DFT results

Q: What does PBE give for lead metastannate (PbSnO3) (Cmcm)?
A: The calculated bandgap is 2.0 eV.
Experiment gives PbSnO3 (Fd-3m) a band gap of 2.8 eV (powder, UV-vis diffuse reflectance).

Task: estimate the LAK result for the (0 0 1) surface plane of InN2Y (I4_1/amd) (9.3 Å thick) (remark: doubtful: it includes the strain energy of another functional's geometry).
Answer: surface energy σ 0.9 J/m²

Task: estimate the r2SCAN+D3(BJ) result for the neutral vacancy in trigonal tellurium (P3_121) (supercell size: 27 atoms, reference: pure elements) (remark: doubtful: it includes the strain energy of another functional's geometry).
Answer: formation energy 0.6 eV
Experiment gives Te (P3121) a vacancy formation energy of 0.8 eV (single crystal, approximate, from quenched-in acceptor concentration attributed to vacancies, quenching).

Task: estimate the PBE result for Pb substituting for Al in AlB2P3 (P3m1) (1 in 4).
Answer: lattice parameter a 3.395 Å, c-axis length 8.908 Å, average distance from the dopant site to its 4 nearest neighbors 2.566 Å and atomic volume change ΔΩ/Ω0 1.821 %

Q: What does MACE-MPA-0 (machine-learned potential) give for Ga substituting for Co in CoCl2 (I-42d) (1 in 10)?
A: The ΔE_sub is -1.5 eV.

Q: What does PBE+U give for the (0001) surface plane of ilmenite-type magnesium titanium trioxide (13.9 Å thick)?
A: The calculated direct band gap is 4.097 eV.
As measured, bulk MgTiO3 (R-3) has a band gap of 3.7 eV (298 K).

Task: estimate the EAM (force field) result for the (1 1 0) surface plane of body-centered cubic elemental tantalum (18.5 Å thick).
Answer: surface energy σ 1.8 J/m²
In experiments on Ta (bcc, Im-3m), the mean surface energy is 2.8 J/m².

Task: estimate the HSE06 result for Ruddlesden–Popper KLaO4Ti.
Answer: calculated bandgap 4.1 eV
Experimentally, it has a band gap of 4.09 eV (powder).